At the DFT-LDA level, cadmium in R-3m, No. 166 shows a DOS near EF (about ±0.2 eV) of 0.345 states/eV per atom.
At the r2SCAN+rVV10 level, MoReS₃Se in P3m1, No. 156 shows a DOS near EF (about ±0.2 eV) of 0.403 states/eV per atom.
According to r2SCAN meta-GGA, NbScSr₂O₆ in I4/m, No. 87 (+3% uniaxial strain along [100]) has a length of lattice vector c of 8.119 angstrom, a ρ of 5.083 g/cc, a mean nearest-neighbor separation of 2.127 angstrom, a shortest bond length from Sr to its first coordination sphere of 2.622 angstrom, a distance from strontium to the furthest atom in its first coordination sphere of 2.922 angstrom and an average lateral strain of -0.677 %.
At the PBE+D3(BJ) level, ordered HfS₀.₅SeTe₀.₅ in Cm, No. 8 (+2.4% uniaxial strain along [001], other dimensions held) (remark: doubtful) shows a DOS near EF (about ±0.4 eV) of 0.142 states/eV per atom.
According to GGA-PBEsol, MnSi in P63/mmc (started as NiAs type) (remark: doubtful) has a net magnetic moment μ of 0.07 Bohr magnetons per atom. Experiment gives MnSi (phase not stated) a saturation moment per atom of 0.2 μB (spontaneous moment).
At the GGA-PBE level, ordered Cd₀.₂₅Mg₀.₇₅O in P3m1, No. 156 shows an average volume per atom of 13.3 A^3/atom.
According to MACE-MPA-0 (machine-learned potential), Hg₆S₅Se in P-3m1, No. 164 has a lowest zone-center optical phonon frequency (negative if imaginary) of -132.5 cm-1.
At the GGA-PBEsol level, V₅B₂Si T2 phase (-1% uniaxial strain along [001]) shows an average volume per atom of 10.9 A^3/atom. Experiment gives unstrained V5B2Si (I4/mcm) a volume of 11.38 Å³/atom (diffraction).
At the PBE+D3(BJ) level, ordered In₀.₅Ga₀.₅S₀.₅Se₀.₅ in P3m1, No. 156 shows a lowest zone-center optical phonon frequency (negative if imaginary) of 21.33 cm-1.
According to HSE06@PBE, RbCsFCl in P4mm, No. 99 (+0.5% uniaxial strain along [110]) has a theoretical electronic band gap of 6.21 eV.
According to TPSS, InBN₂ in R3m, No. 160 has an average volume per atom of 10.7 A^3/atom.
According to r2SCAN meta-GGA, V₆CN₅ in P2/m, No. 10 (+1% biaxial strain in the (001) plane) has an average volume per atom of 8.8 A^3/atom.
According to AM05+SOC, simple cubic germanium in Pm-3m, No. 221 has a theoretical electronic band gap of 0.00 eV.
According to GGA-PBEsol, ordered Cd₁.₅Mg₀.₅SnO₄ in Pm, No. 6 (+2% biaxial strain in the (100) plane, other dimensions held) has a mean in-plane stress σ∥ (positive = tensile) of 5.822 GPa.
According to HSE06@PBE, cubic SrF2 in Fm-3m has a theoretical smallest valence-to-conduction band gap at the same k-point of 9.174 eV.
At the GW (G₀W₀@PBE) level, wurtzite ZnS in P63mc shows a theoretical smallest valence-to-conduction band gap at the same k-point of 3.216 eV. Experimentally, it has a band gap of 3.87 eV.
At the HSEsol level, Ge₂SbAlSe₅ in P3m1, No. 156 shows a theoretical electronic band gap of 0.62 eV.
According to GGA-PBE, MgCdTe2 in R3m (remark: doubtful) has a static εr of 9.9.
At the MS2 level, H4CoO2BrCl in Cm (remark: doubtful: it includes the strain energy of another functional's geometry) shows an E_form of -0.94 eV/atom.
According to GFN1-xTB (tight binding), W2Mo2SSe7 in P3m1 (-0.5% biaxial strain in the (0001) plane) has an average volume per atom of 18.9 A^3/atom.
According to PBE+U, CoCa₂Te₃O₉ in P-1, No. 2 has an average volume per atom of 16.2 A^3/atom.
According to PBE+U, aluminum niobate in I-4m2, No. 119 has a theoretical smallest valence-to-conduction band gap at the same k-point of 1.883 eV.
At the GGA-PBEsol level, Mo₂RuSi₆ in P-3m1, No. 164 (at 1.5 GPa) shows an average volume per atom of 15.0 A^3/atom.
According to GGA-PBEsol, cubic perovskite potassium bismuthate has a ρ of 6.550 g/cc, a mean nearest-neighbor separation of 2.284 angstrom, a length of lattice vector a of 4.218 angstrom and a mean bond length between the K site and its 12 nearest neighbours of 2.983 angstrom. Experiment gives KBiO3 (Pm-3m) a = 4.229 Å (cubic perovskite, high-pressure synthesised).
At the GGA-PBEsol level, GeGa₂Te₄ in I-4m2, No. 119 shows an average volume per atom of 26.4 A^3/atom.
At the GGA-PBEsol level, GaAu₃ in Pm-3m, No. 221 shows a lowest zone-center optical phonon frequency (negative if imaginary) of 42.93 cm-1.
According to PET-MAD-S 1.6+D3(BJ) (machine-learned potential), ordered BiSbSe₁.₅Te₁.₅ in Pm, No. 6 has a K0 of 30 GPa.
At the GGA-PBEsol level, Pd2InBi in Pmn21 (on the lattice of Pd2InSb) shows a theoretical electronic band gap of 0.00 eV.
According to GGA-PBE, ordered K₃OBr₀.₅I₀.₅ in P4/mmm, No. 123 has a length of lattice vector a of 5.331 angstrom, a length of lattice vector c of 10.66 angstrom, a ρ of 2.594 g/cc and a mean nearest-neighbor separation of 2.877 angstrom.
According to GGA-PBEsol, NbTiO₄ in I-4m2, No. 119 (+1.12% shear strain between [100] and [001]) has a mean nearest-neighbor separation of 1.984 angstrom, a shortest bond length from Ti to its first coordination sphere of 1.979 angstrom and a distance from titanium to the furthest atom in its first coordination sphere of 2.008 angstrom.
At the SCAN level, anti-CdI2-type tantalum hemicarbide (at 15 GPa) shows a DOS near EF (about ±0.2 eV) of 0.218 states/eV per atom.
According to rev-vdW-DF2, ordered Ga₀.₅Al₀.₅BN₂ in P-6m2, No. 187 has a hole effective mass (harmonic mean over directions) of 0.541 m₀.